First-principles data

Q: What does vdW-DF-cx give for Ti3MoSi2 (P-3m1) (on the lattice of Ti3MoAl2)?
A: The calculated band gap is 0.0 eV.

Q: What does PET-MAD-S 1.6 (machine-learned potential) give for tetragonal ZrVSn (P4/nmm, #129)?
A: The lowest optical phonon at the zone centre (negative if imaginary) is 79.20 cm⁻¹.

Task: estimate the r²SCAN result for TiNb2Al9 (Fmmm) (at 2.5 GPa) (remark: without LO-TO splitting).
Answer: highest zone-center phonon frequency 396 cm⁻¹

Q: What does PET-OMat-S (machine-learned potential) give for hexagonal Ru₅Ni (P-6m2, #187) (+3.6% uniaxial strain along [1-100], other dimensions held) (remark: without LO-TO splitting)?
A: The highest zone-center phonon frequency is 247 cm⁻¹.

Q: What does GGA-PBEsol give for orthorhombic VPd (Pmma, #51) (+1.5% uniaxial strain along [100], other dimensions held) (remark: without LO-TO splitting)?
A: The highest zone-center phonon frequency is 240 cm⁻¹.

Q: What does HSE give for monoclinic Ba₂LaTaO₆ (C2/m, #12) (at 10 GPa)?
A: The lattice constant a is 10.27 Å, the lattice constant b is 5.929 Å, the lattice constant c is 6.057 Å, the density is 7.614 g/cm³, the mean distance to the nearest neighbour is 2.133 Å and the shortest distance from La to its first shell of neighbours is 2.330 Å.

Task: estimate the SevenNet-l3i5 (machine-learned potential) result for tetragonal Pt₈Ag (I4/mmm, #139).
Answer: volume 16 Å³ per atom

Q: What does PET-OMAD-S (machine-learned potential) give for orthorhombic InB₄P₄Sb (Imm2, #44)?
A: The bulk modulus is 121 GPa.

Task: estimate the GGA-PBEsol result for chalcopyrite BeSiAs₂ (I-42d, #122).
Answer: elastic constant C33 140.8 GPa, elastic constant C44 71.43 GPa, Poisson's ratio (Hill average) 0.213, longitudinal speed of sound in a polycrystal 6.226 km/s, transverse speed of sound in a polycrystal 3.760 km/s and elastic Debye temperature 465.2 K

Task: estimate the rVV10 result for trigonal TiSnPtSe₆ (P312, #149).
Answer: lowest optical phonon at the zone centre (negative if imaginary) -63.75 cm⁻¹

Q: What does HSE give for Mg3ZnSeTe3 (Cm) (-1.5% biaxial strain in the (100) plane)?
A: The lowest optical phonon at the zone centre (negative if imaginary) is 41.49 cm⁻¹.

Task: estimate the HSE result for tetragonal Ir₃ZnGa₂ (P4/mmm, #123).
Answer: calculated band gap 0.0 eV

Q: What does MACE-MPA-0 (machine-learned potential) give for rhombohedral SrCaPt₃Zn (R3m, #160)?
A: The lowest optical phonon at the zone centre (negative if imaginary) is 72.33 cm⁻¹.

Task: estimate the optB88-vdW result for orthorhombic Mn₃WB₈ (Fmmm, #69) (remark: doubtful: it includes the strain energy of another functional's geometry).
Answer: formation energy -0.2 eV per atom

Task: estimate the HSE result for monoclinic Nb₄AsP₃ (C2, #5) (+1.5% biaxial strain in the (001) plane, other dimensions held).
Answer: calculated band gap 0.0 eV

Q: What does AM05 give for trigonal SrSbAs (P3m1, #156)?
A: The formation energy is -0.6 eV per atom.

Q: What does DFT-LDA give for cubic LiAgSe (F-43m, #216) (on the lattice of LiAgTe)?
A: The lowest optical phonon at the zone centre (negative if imaginary) is 77.38 cm⁻¹.

Q: What does RS-DDH give for orthorhombic Rb₂PdOSe (Imm2, #44)?
A: The calculated smallest direct gap is 3.204 eV.

Task: estimate the DFT-LDA result for trigonal germanium monosulfide (GeS) (P3m1, #156) (remark: doubtful: it relaxed to a cell whose proportions differ from the given one's by over 8%).
Answer: volume 21 Å³ per atom
When GeS (Pnma) is measured, the volume is 20.48 Å³/atom (diffraction).

Task: estimate the r²SCAN result for hexagonal Mg₅HgO₆ (P-6m2, #187).
Answer: formation energy -2.4 eV per atom

Task: estimate the SevenNet-l3i5 (machine-learned potential) result for hexagonal Mg₃Ir₂RhIn₃ (P-62m, #189).
Answer: bulk modulus 110 GPa

Q: What does MACE-MPA-0 (machine-learned potential) give for Y6NbS12 (R-3)?
A: The formation energy is -1.7 eV per atom.

Q: What does SevenNet-0+D3(BJ) (machine-learned potential) give for rhombohedral Cd₂HgBe₂Te₅ (R3m, #160)?
A: The lowest optical phonon at the zone centre (negative if imaginary) is 11.48 cm⁻¹.

Task: estimate the r²SCAN result for monoclinic silicon (Si) (C2/m, #12) (at 1 GPa) (remark: without LO-TO splitting).
Answer: highest zone-center phonon frequency 549 cm⁻¹
Experiment gives Si (diamond, Fd-3m) at ambient pressure a highest zone-centre phonon of 519.5 cm⁻¹ (Raman).

Task: estimate the DFT-LDA result for TiRuPt (P63/mmc).
Answer: density of states within about 0.2 eV of the Fermi level 0.611 states/eV per atom

Task: estimate the GGA-PBEsol result for tetragonal LiFeBr₄ (I-4, #82).
Answer: net magnetic moment 0.8 μB per atom

Q: What does BEEF-vdW give for TiRhCuGa (F-43m)?
A: The bulk modulus is 153 GPa.

Q: What does HSE12+SOC give for Zn5S2Se2Te (R3m) (+3% biaxial strain in the (10-10) plane)?
A: The calculated smallest direct gap is 0.913 eV, the energy relative to the unstrained cell is 14.67 meV/atom and the mean in-plane stress, positive in tension is 3.331 GPa.

Task: estimate the HSE result for Au2Cu2SnSb (I4mm).
Answer: lowest optical phonon at the zone centre (negative if imaginary) 35.21 cm⁻¹

Q: What does r2SCAN50+SOC give for rhombohedral Ga₇As₆Sb (R3m, #160)?
A: The calculated smallest direct gap is 2.355 eV.

Q: What does r2SCAN+D3(BJ) give for monoclinic indium selenoiodide (InSeI) (C2/m, #12)?
A: The lattice constant a is 15.71 Å, the lattice constant b is 4.182 Å, the lattice constant c is 7.346 Å, the density is 5.114 g/cm³, the mean distance to the nearest neighbour is 2.653 Å and the mean distance from In to its 4 nearest neighbours is 2.662 Å.
Experimentally, InSeI (tetragonal, I41/a) has a density of 4.69 g/cm³ (experimental density, not X-ray).

Q: What does r²SCAN give for tetragonal Ni₄GeSi (P4/mmm, #123)?
A: The volume is 13 Å³ per atom.